Computed values

Crystal; Space group; System; Functional; Remark; Result; experimental value
HgZnSeS; R3m; -; HSE06; -; calculated direct band gap 1.23 eV; -
Ta5Sb4; I4/m; -; r2SCAN+rVV10; -; bulk modulus K 118 GPa; -
Ga2InS4; Fd-3m; -; r²SCAN; -; net spin moment 0.00 μB per atom; -
BrMnO2Sr; Cmcm; -; r2SCAN+U; without scattering by spins; "κL along a at 300 K (BTE, r2SCAN+U) 3.43 W/mK; κ_lat,b (300 K, BTE, r²SCAN+U) 1.31 W/mK; lattice thermal conductivity along the c axis at 300 K (BTE, r2SCAN+U) 8.42 W/mK; r2SCAN+U Boltzmann-transport lattice thermal conductivity κl along the highest-κ direction at 300 K 8.42 W/mK; average κL at 300 K without isotope scattering (r2SCAN+U, phonon BTE) 4.41 W/mK"; -
Bi3ScSe6; P21/m; -; r2SCAN+rVV10; -; "density 6.97 g/cm³; energy above the convex hull of competing phases 85 meV per atom; atomisation energy per atom 3.53 eV per atom"; -
BCu2InS4; I-4; temperature: 300, mass of: B, mass: 27.0; Boltzmann equation in r2SCAN, with B's mass set to 27; -; "average lattice thermal conductivity at 300 K (BTE, r2SCAN) with the atomic mass of one element changed 4.15 W/mK; maximum directional κL at 300 K from the r2SCAN phonon Boltzmann transport equation with one element's mass modified 4.16 W/mK; minimum over directions of the lattice thermal conductivity κl at 300 K from r2SCAN Boltzmann transport with mass substitution on one element 4.13 W/mK; κ_lat anisotropy ratio (max/min) at 300 K from the r2SCAN phonon BTE with mass substitution on a single element 1.01; isotopically pure average lattice thermal conductivity at 300 K (r2SCAN, BTE, one element's mass changed) 4.18 W/mK; mean relative phonon linewidth at 300 K (BTE, r2SCAN, one element's mass changed) 3.55 %"; -
Nb3Pd(010); Cmmm; -; r²SCAN; -; vacuum work function 4.35 eV; -
La3AgSnSe7; P63; -; strained cells' stresses (r2SCAN+rVV10); -; P-wave modulus (AMSET input) 93 GPa; -
Co4MnTi3; R-3m; -; r²SCAN; -; average Co 2p3/2 screening shift 0.01 eV; -
InTe2Y3; Immm; temperature: 300, mass of: In, mass: 27.0; Boltzmann equation in r2SCAN+rVV10, with In's mass set to 27; -; "mean relative phonon linewidth at 300 K (BTE, r2SCAN, one element's mass changed) 0.62 %; relative coherence contribution to the lattice thermal conductivity at 300 K (BTE, r2SCAN, one element's mass changed) 1.29 %; four-phonon contribution to the total scattering rate of heat-carrying phonons at 300 K with one element's mass modified (BTE, r2SCAN) 12.5 %; mean free path above which phonons carry half of the heat at 300 K (Boltzmann transport equation, r²SCAN, altered mass for one element) 40.4 nm"; -
ordered In0.5Ga0.5Bi; I-42d; -; r2SCAN+rVV10; -; average 400–700 nm optical absorption per particle volume for a small spherical nanoparticle in water 10.8 μm² per μm³; -
Ti5Ga3B; P63/mcm; (21-30) surface; r²SCAN; -; vacuum work function 4.62 eV; -
Ru3W; P6_3/mmc; -; r²SCAN; -; bulk modulus K 335 GPa; -
ordered Mg0.5Zn0.5S; P-4m2; -; r2SCAN with independent particles and HSE06's gap, where absorption reaches 1 per μm; -; photon energy at which the absorption coefficient reaches 1 μm⁻¹ 3.83 eV; -
RuZn; P-6m2; -; r²SCAN; -; "vF (rms) 7.08 10⁵ m/s; plasma frequency for light polarized along a 6.72 eV; plasma frequency ωp along b 6.72 eV; intraband plasma frequency for c-axis polarisation 6.67 eV"; -
R-niobium(V) oxide(001); C2/m; -; r²SCAN; -; surface energy 0.62 J/m2; -
C3Ti5V(10-2); C2/m; -; r²SCAN; -; vacuum work function 3.73 eV; -
Al9Si2O16(BO3); Cm; -; Boltzmann equation in r2SCAN; -; "r2SCAN BTE coherent share of κ_lat at 300 K 5.55 %; κL,max/κL,min at 300 K (r2SCAN, BTE) 1.59; smallest eigenvalue of the κL tensor at 300 K (r2SCAN-BTE) 10.03 W/mK; r2SCAN Boltzmann-equation mean phonon linewidth relative to frequency at 300 K 0.84 %; r2SCAN direction-averaged lattice thermal conductivity κL at 300 K 12.8 W/mK"; -
SbZr2; I4/mmm; -; the Boltzmann equation for a metal (on r2SCAN's electron-phonon coupling, with PBEsol's spin-orbit correction); -; "electronic mean free path ℓ at T = 300 K from r²SCAN, with any spin–orbit coupling correction included 5.4 nm; intrinsic (phonon-limited) resistivity ρ at 300 K 37.37 uOhm cm; ρ(300 K) for 8 nm × 8 nm wire (r2SCAN, SOC-corrected where applicable) 48.4 uOhm cm; Drude momentum relaxation time of electrons at 300 K in r2SCAN, with any spin-orbit coupling correction included 10.1 fs; resistivity anisotropy ρ_max/ρ_min (r2SCAN, with any spin-orbit correction) 2.42; electrical resistivity due to phonon scattering at 300 K in the direction of highest conductivity (r²SCAN plus any spin-orbit coupling correction) 30.07 uOhm cm"; -
γ′-Fe4N; Pm-3m; -; r²SCAN; -; bulk modulus K 203 GPa; bulk modulus = 144.4 GPa (cubic, powder, 300 K, synchrotron XRD in diamond anvil cell)
Cu2MgS2Se2Si; C2; -; Boltzmann equation in r2SCAN; -; "r2SCAN BTE coherent share of κ_lat at 300 K 2.45 %; κL,max/κL,min at 300 K (r2SCAN, BTE) 1.19; smallest eigenvalue of the κL tensor at 300 K (r2SCAN-BTE) 4.08 W/mK; r2SCAN Boltzmann-equation mean phonon linewidth relative to frequency at 300 K 2.85 %; r2SCAN direction-averaged lattice thermal conductivity κL at 300 K 4.48 W/mK"; -
Se2Yb; P4/nmm; -; r²SCAN; -; "largest atomic magnetic moment 0.53 Bohr magnetons; spontaneous magnetization 0.11 T; magnitude of the spin polarisation P at the Fermi energy 88 %; lowest energy among non-FM spin configurations, referenced to FM 14 meV per magnetic atom"; -
Y8TiN6; R-3; -; r2SCAN, with independent particles; -; "extinction coefficient κ of the film at a wavelength of 365 nm 0.88; index of refraction of the film at 365 nm 2.07"; -
Hg2MgTe3; Cc; -; Boltzmann equation in r2SCAN+rVV10; -; "κL,max/κL,min at 300 K (r2SCAN, BTE) 1.24; smallest eigenvalue of the κL tensor at 300 K (r2SCAN-BTE) 0.37 W/mK; r2SCAN Boltzmann-equation mean phonon linewidth relative to frequency at 300 K 7.73 %; BTE-calculated mean phonon thermal conductivity κph at 300 K using the r²SCAN functional 0.41 W/mK"; -